Computed values

| Compound | Symmetry | Case | Theory | Remark | Result | experiment |
|---|---|---|---|---|---|---|
| Ca2MgTe2S | Immm, No. 71 | - | HSE06 | - | density 3.923 g/cm³; mean distance to the nearest neighbour 2.858 Å; lattice constant a 4.171 Å; lattice constant b 6.230 Å; lattice constant c 12.76 Å; mean distance from S to its 6 nearest neighbours 2.917 Å | - |
| ordered SnS1.5Te0.5 | P3m1, No. 156 | - | HSE12s | - | density of states within about 0.4 eV of the Fermi level 0.156 states/eV per atom | - |
| BiTaO4 | P-1, No. 2 | Ni incorporated on the Ta sublattice (site 1 of 2), 1/4 substitution | AM05+U | - | net spin moment of the cell 2.987 μB; largest spin moment on one atom 2.061 μB | - |
| AsP | P2/m | sheet, 2 layers | rVV10 | - | electron affinity 4.41 eV | - |
| Sr2Rh3PdGe4 | P-4m2 | - | optB86b-vdW | - | density of states within about 0.4 eV of the Fermi level 0.625 states/eV per atom | - |
| ordered Zn0.25Hg0.75Se | Cm, No. 8 | - | PBEsol | - | shear modulus (Hill average) 16.05 GPa; Young's modulus (Hill average) 43.67 GPa; highest zone-centre vibration of the computed cell 193.5 cm⁻¹; energy of mixing from ZnSe and HgSe in the P63mc structure 17.20 meV/atom; Poisson's ratio (Hill average) 0.360; longitudinal speed of sound in a polycrystal 3.123 km/s | - |
| ZrNb3C3 | R3m | - | MACE-MPA-0 (machine-learned potential) | doubtful: the cell is unstable against strain in DFT | elastic constant C44 13.48 GPa; Poisson's ratio (Hill average) 0.396 | - |
| Mg5Ni | P4/mmm | - | PET-OMat-S (machine-learned potential) | without LO-TO splitting | highest zone-center phonon frequency 277 cm⁻¹ | - |
| MgLaCuZn | F-43m, No. 216 | (110)-oriented surface, film thickness 12.2 Å | r2SCAN | - | surface energy 0.98 J/m² | - |
| Sc5AgSe8 | F-43m, No. 216 | - | r2SCAN | - | formation energy -1.74 eV per atom | - |
| ordered BaSe0.5Te0.5 | P4/mmm, No. 123 | (110)-oriented surface, film thickness 13.5 Å | HISS+SOC | - | theoretical band gap 2.56 eV | - |
| Y3NiCu2Al3 | P-62m, No. 189 | (10-10)-oriented surface, film thickness 6.0 Å | PET-OMat-S (machine-learned potential) | - | surface energy 1.24 J/m² | - |
| ordered PbSe0.5Te0.5 | Imma, No. 74 | Sb incorporated on the Te sublattice (site 2 of 2), doped with 12.5% antimony | r2SCAN | doubtful: the moment doesn't fit the electron count, so bands are partly filled on this k-mesh | net spin moment of the cell 0.652 μB; largest spin moment on one atom 0.120 μB | - |
| TiNb2Mo4Al | R-3m, No. 166 | (10-10)-oriented surface, film thickness 3.9 Å | r2SCAN | - | theoretical band gap 0.00 eV | - |
| NpOS | P4/nmm, No. 129 | As incorporated on the S sublattice, 1/8 substitution | r2SCAN | doubtful | spin polarisation near the Fermi level 89.42 % | - |
| Cr3S4-type Co3Se4 | - | - | r2SCAN | - | bulk modulus 63 GPa | - |
| RuSe2 | C2/m | - | r2SCAN+D3(BJ) | - | formation energy -0.41 eV per atom | RuSe2 (Pa-3): formation enthalpy = -160 kJ/mol (at 298 K, from decomposition pressures) |
| Mg2GeO4 | Pbam, No. 55 | - | MACE-MPA-0+D3(BJ) (machine-learned potential) | - | volume 9.9 Å³ per atom | Mg2GeO4 (Fd-3m): volume = 10.01 Å³/atom (diffraction) |
| MgCd2HgS4 | Pm | neutral Mg vacancy, 32-atom cell, from the pure elements | PET-OMAD-S (machine-learned potential) | - | formation energy 5.44 eV | - |
| WNi3Zn2 | P4/mmm, No. 123 | (110)-oriented surface, film thickness 7.5 Å | HSE06 | - | theoretical band gap 0.00 eV | - |
| Mg3N2 | Ia-3 | Mn substituting for Mg, 1 in 24 | PET-OMat-S (machine-learned potential) | - | substitution energy 1.47 eV | - |
| Ti4CuAl3 | R3m | - | EAM (force field) | - | shear modulus (Hill average) 26.05 GPa; Young's modulus (Hill average) 70.38 GPa; elastic constant C11 137.6 GPa; elastic constant C12 67.47 GPa; elastic constant C13 46.77 GPa; elastic constant C33 117.8 GPa | - |
| CsCaAt3 | P63/mmc, No. 194 | - | r2SCAN | - | theoretical widest gap near the Fermi level 3.318 eV; theoretical gap between filled and empty levels 3.318 eV | - |
| Zr4CoGa | P4/mcc, No. 124 | - | PBEsol | - | lowest optical phonon at the zone centre (negative if imaginary) 59.85 cm⁻¹ | - |
| CuHgInTe3 | Cm | (010) surface, 4.4 Å film | r2SCAN | - | theoretical smallest direct gap 1.305 eV | - |
| Nb4CoNi7 | P-3m1, No. 164 | - | PET-OMat-S (machine-learned potential) | - | volume 13.0 Å³ per atom | - |
| YGe | I41/amd, No. 141 | (001)-oriented surface, film thickness 16.0 Å | r2SCAN+rVV10 | - | density of states within about 0.2 eV of the Fermi level 0.662 states/eV per atom | - |
| MgAg3 | C2/m, No. 12 | - | MVS | - | density of states within about 0.4 eV of the Fermi level 0.254 states/eV per atom | - |
| Sc3Rh4Cu | R-3m, No. 166 | (10-10)-oriented surface, film thickness 3.8 Å | HSE12 | - | density of states within about 0.2 eV of the Fermi level 0.306 states/eV per atom | - |
| CdZnGeO4 | Cmcm, No. 63 | neutral O vacancy (4-fold site), 28 atoms per supercell, pure elements as reference | MACE-MPA-0+D3(BJ) (machine-learned potential) | - | formation energy 3.92 eV | - |
| CaLaPdAg | Pm, No. 6 | - | r2SCAN | - | bulk modulus 54 GPa | - |
| Hg3Zn2Te5 | I-4m2 | (100) surface, 8.9 Å film | PBEsol | - | surface energy 0.22 J/m² | - |